Benchmark for orthorhombic perovskite NdRhO3

Volume: measured: 12.01 Å³/atom (294 K, diffraction) | calculated: r²SCAN 12.18 Å³/atom; HSE 12.03 Å³/atom